First-principles data

| Formula | Symmetry | System | Method | Remark | CBM effective mass [m_0] | expt. |
|---|---|---|---|---|---|---|
| LuScGe2O7 | C2 | - | DFT-LDA | - | 0.44 | - |
| SnTiO3 (tin titanium oxide) | I4/m, No. 87 | - | GGA-PBEsol | - | 0.90 | - |
| ordered Ba0.5Ca0.5ZrO3 | Amm2, No. 38 | on the lattice of BaCaTi2O6 | GGA-PBEsol | - | 0.50 | - |
| ordered Cs0.5Rb1.5PdH4 | P-4, No. 81 | - | r²SCAN | - | 0.99 | - |
| ordered Mg0.75Zn0.25S0.25Te0.25Se0.5 | Amm2, No. 38 | on the lattice of Cd3ZnSTeSe2 | GGA-PBEsol | - | 0.16 | - |
| orthorhombic tridymite (SiO2) | C2221 | +2% uniaxial strain along [100] | GGA-PBEsol | - | 0.56 | SiO2 (amorphous): electron mass 0.5 m_e (film, tunnelling effective mass, thermally grown thin oxide, Fowler-Nordheim tunnelling) |
| ZnN6 | C2 | at 4 GPa | vdW-DF2 | doubtful | 1.02 | - |
| C6H4N2O4 | P2_1/c, No. 14 | at 1.5 GPa | r2SCAN+D4 | - | 2.36 | - |
| Pb3CdS3Se | R3m, No. 160 | - | GGA-PBEsol | - | 0.23 | - |
| Y2Se3 | P-3m1 | +2.25% shear strain between [1-100] and [0001] | DFT-LDA | doubtful | 0.36 | - |
| Mg3Zn3S4Se2 | P3m1, No. 156 | +2% uniaxial strain along [1-100], other dimensions held | r²SCAN | - | 0.21 | - |
| delafossite YCuO2 | R-3m, No. 166 | +1% biaxial strain in the (0001) plane | GGA-PBEsol | - | 0.65 | - |
| Al7As4Sb3 | R3, No. 146 | - | HLE17 | - | 0.12 | - |
| CaSnBr4 (calcium tin bromide) | C2/m, No. 12 | - | TASK | - | 0.69 | - |
| MgSc2SiO6 | R-3, No. 148 | - | OFR2 | - | 1.81 | - |
| h-BN | P63/mmc | -3.6% uniaxial strain along [1-100] | rSCAN | - | 0.54 | - |
| LiBSe2 | I-42d | - | GGA-PBEsol | - | 0.40 | - |
| perovskite RbCaH3 | - | +1.6% biaxial strain in the (001) plane | TPSS | - | 0.52 | - |
| BaP2O4H4 | Ccce, No. 68 | +1% uniaxial strain along [001], other dimensions held | BLYP+D3(BJ) | doubtful: it relaxed to a cell whose proportions differ from the given one's by over 8% | 0.59 | - |
| CsTlSe (cesium thallium selenide) | P4/nmm, No. 129 | - | DFT-LDA | doubtful | 0.43 | - |
| Be2Zn3Se5 (beryllium zinc selenide) | R3m, No. 160 | - | r²SCAN | - | 0.18 | - |
| As2SSe2 | R-3m, No. 166 | +2.4% uniaxial strain along [11-20], other dimensions held | vdW-DF-C09 | - | 0.14 | - |
| ZnTe (zinc telluride) | P6_422, No. 181 | -3.6% biaxial strain in the (11-20) plane | GGA-PBEsol | - | 0.05 | unstrained ZnTe (F-43m): electron mass 0.13 m_e |
| CaAl2ZrO6 (calcium aluminum zirconium oxide) | R3, No. 146 | - | GGA-PBEsol | doubtful | 2.03 | - |
| K3SeO4F | I4/mcm, No. 140 | +2.25% shear strain between [100] and [001] | GGA-PBEsol | - | 0.66 | - |
| InF (indium fluoride) | Fm-3m, No. 225 | - | GGA-PBEsol | - | 0.14 | - |
| C5H10N2O7P2 | P-1, No. 2 | - | HSE06+D3 | doubtful | 7.30 | - |
| SrBi2O6 (strontium bismuth oxide) | P-31m, No. 162 | at 5 GPa | GGA-PBEsol | - | 0.36 | - |
| OsP4 (osmium phosphide) | C222_1, No. 20 | - | BLYP | - | 0.35 | - |
| 6H-SiC | P6_3mc, No. 186 | +0.75% shear strain between [1-100] and [11-20] | GFN1-xTB (tight binding) | doubtful | 0.61 | unstrained SiC (6H, P63mc): electron mass 0.61 m_e |
| TlFeCl6 (thallium iron chloride) | R-3, No. 148 | - | r²SCAN | doubtful | 1.23 | - |
| Ag2ZnGa2S5 (silver zinc gallium sulfide) | Cm, No. 8 | -0.5% biaxial strain in the (001) plane | r²SCAN | - | 0.18 | - |